Calculated properties

DFT-PBEsol predicts that MnCoSeTe (space group #156) has a lattice parameter a of 3.743 Å, a c-axis lattice parameter of 5.574 Å, a mass density of 7.867 g/cm^3, a mean nearest-neighbor separation of 2.516 Å, a shortest Co nearest-neighbour distance of 2.467 Å and a distance from Co to its farthest first-shell neighbor of 2.608 Å.
In experiments on Cu2O (Pn-3m), the band gap is 2.17 eV (0 K, direct). DFT-HSE06 predicts that Cu2O (space group Pn-3m) has a calculated Eg of 2.10 eV.
vdW-DF predicts that TiSn2S3Se3 (space group P3m1) (-0.8% biaxial strain in the (0001) plane) has a volume per atom of 25.8 A^3/atom.
DFT-HSE06 gives Pb2MgWO6 (lead magnesium tungsten oxide) (space group #225) a calculated Eg (direct) of 3.790 eV.
SevenNet-l3i5+D3(BJ) (machine-learned potential) predicts that ordered Cd0.2Zn0.8S0.2Se0.8 (space group #44) has a volume per atom of 23.2 A^3/atom.
DFT-r2SCAN predicts that Th2SbN2 (space group #139) ((001) biaxial strain, ε∥ = -3%, ε⊥ = 0) (remark: without LO-TO splitting) has an ω_max(Γ) of 600 1/cm.
B3LYP predicts that intermetallic SrMnBi2 (space group #119) (uniaxial strain ε = +1.5% along [110]) has a net spin moment of 0.00 μ_B/atom.
Experimentally, unstrained MnFe2Sn (P63/mmc) has a saturation moment per atom of 1.468 μB (polycrystal, 10 K). DFT (LDA) predicts that MnFe2Sn (space group P4/mmm) (on the lattice of MnFe2Al) has a net spin moment of 0.20 μ_B/atom.
DFT (LDA) predicts that Cd4Zn2S3Se3 (space group #156) has a hole effective mass mh* harmonically averaged over directions of 0.189 m_e.
PET-OMat-S (machine-learned potential) gives Ti3Co3GeSi2 (space group #189) a volume per atom of 13.3 A^3/atom.
PBE+U gives Pb2SnTiO6 (lead tin titanium oxide) (space group #123) a calculated Eg of 2.14 eV.
DFT-PBE gives BaLaGaO4 (barium lanthanum gallium oxide) (space group #107) a hole effective mass mh* harmonically averaged over directions of 1.614 m_e, a modulus of rigidity (Hill average) of 52.15 GPa, a Hill-averaged Young's modulus of 135.6 GPa, an elastic stiffness constant C11 of 193.1 GPa and an elastic stiffness constant C12 of 78.06 GPa.
Experiment gives ScPb2TaO6 (Fm-3m) a highest zone-centre phonon of 830 cm⁻¹ (Raman scattering). SevenNet-l3i5 (machine-learned potential) predicts that ScPb2TaO6 (space group Pmm2) (remark: without LO-TO splitting) has an ω_max(Γ) of 709 1/cm.
DFT-PBEsol gives WMoSi4 (space group C2/m) a shortest W nearest-neighbour distance of 2.605 Å and a distance from W to its farthest first-shell neighbor of 2.616 Å.
PBE+D3(BJ) predicts that KAgGeF6 (space group #216) has a calculated Eg of 2.13 eV.
GW (G₀W₀@PBE) predicts that ordered Ga0.75Al0.25P0.75As0.25 (space group #8) (uniaxial strain ε = +1.5% along [010]) has a calculated Eg (direct) of 2.259 eV.
PET-MAD-S 1.6 (machine-learned potential) gives CuSbF4 (space group Cmmm) (at 2 GPa) a volume per atom of 14.5 A^3/atom.
MACE-MPA-0 (machine-learned potential) gives Mg2TiGeO6 (space group #146) a modulus of rigidity (Hill average) of 82.33 GPa, a Hill-averaged Young's modulus of 210.4 GPa, an elastic stiffness constant C11 of 311.5 GPa, an elastic stiffness constant C12 of 128.8 GPa, an elastic stiffness constant C13 of 76.35 GPa and an elastic stiffness constant C33 of 252.3 GPa.
DFT-PBEsol gives a 2D sheet of ordered Sn0.5Ge0.5Bi2Te4 an E_vac − E_VBM of 4.91 eV.
PET-OMat-S (machine-learned potential) gives intermetallic Fe2CoNi (space group #119) an elastic stiffness constant C44 of 87.91 GPa and a Poisson's ratio (Voigt–Reuss–Hill average) of 0.382.
DFT-PBE gives LiNbO3-type ZnSnO3 (space group #161) a volume per atom of 11.9 A^3/atom.
DFT-r2SCAN gives Ga3P2Sb (space group #156) (at the lattice parameters of In3P2Sb) an elastic stiffness constant C44 of 28.56 GPa, a Poisson's ratio (Voigt–Reuss–Hill average) of 0.000, a polycrystalline longitudinal sound velocity of 3.887 km s⁻¹, a vt (polycrystal) of 2.748 km s⁻¹ and an elastic Debye temperature θD of 289.6 K.
DFT (LDA) gives Mn2OSe (space group #5) (at the lattice parameters of Cu2OSe) a net spin moment of 1.29 μ_B/atom.
DFT-PBEsol predicts that Al4As3P (space group P3m1) has a vt (polycrystal) of 3.410 km s⁻¹ and an elastic Debye temperature θD of 401.9 K.